DFT results

## strontium hafnate (P4/mbm)
DFT (LDA) results
volume: 13.1 Å³/atom

## SrCd3F8 (Pm-3m)
DFT-PBE results
volume: 14.5 Å³/atom

## CdHg2Se3 (C222)
mBJ results
calculated smallest valence-to-conduction band gap at the same k-point: 0.685 eV

## In3GaN4 (P3m1), +1% biaxial strain parallel to (0001)
GFN1-xTB (tight binding) results
volume: 16.3 Å³/atom

## B2 NiZn
DFT-PBEsol results
volume: 11.5 Å³/atom
observed: volume 12.30 Å³/atom (diffraction)

## rutile germanium dioxide (P42/mnm), +1.6% biaxial strain parallel to (001)
PBE0 results
calculated energy band gap: 3.69 eV
observed: unstrained GeO2 (rutile, P42/mnm): band gap 4.68 eV (10 K, optical absorption)

## 1T-chromium diselenide
DFT (r2SCAN) results
magnetization M: 0.77 Bohr magnetons per atom

## GaAl4As4Sb (R3m), -2.4% biaxial strain in the (0001) plane
HSEsol results
calculated energy band gap: 0.94 eV

## BiBa2NbO6 (P4/mmm)
DFT-PBEsol results
elastic stiffness constant C33: 236.2 GPa
elastic stiffness constant C44: 41.53 GPa

## calcium bromide (P-3m1)
PBE+D3(BJ) results
lowest zone-centre optic mode frequency (negative when imaginary): 98.40 cm^-1
mean high-frequency relative permittivity: 3.202
long-wavelength refractive index n∞ averaged over polarisation directions: 1.789
optical anisotropy Δn (ne − no): -0.081

## Ga4PAs3 (Amm2), +3% biaxial strain parallel to (001)
DFT-PBEsol results
volume: 22.7 Å³/atom

## rhombohedral antimony (R-3m), +2% biaxial strain parallel to (0001)
DFT-PBEsol results
ΔE vs. the undeformed cell: 7.117 meV per atom
⟨σ∥⟩ (tension positive): 1.896 GPa

## PbNbO3 (Pm-3m)
MACE-MPA-0 (machine-learned potential) results
B0: 176 GPa

## CrAu4 (I4/m), ε_[100] = +0.5%, uniaxial
DFT-PBEsol results
DOS within ~0.2 eV of EF: 0.517 states/eV per atom
DOS spin polarization near EF: 30.84 %
largest atomic spin magnetic moment: 3.575 μB
observed: unstrained CrAu4 (Au4X structure, I4/m): ordered moment 3.2 μB (for Cr, literature magnetic measurement)

## Ba2AlTaO6 (P4/mmm)
revTPSS results
heat of formation: -3.02 eV atom⁻¹

## OsGe (P213)
DFT-PBEsol results
remark: without LO-TO splitting
highest phonon wavenumber at q = 0 (without LO–TO splitting): 310 cm^-1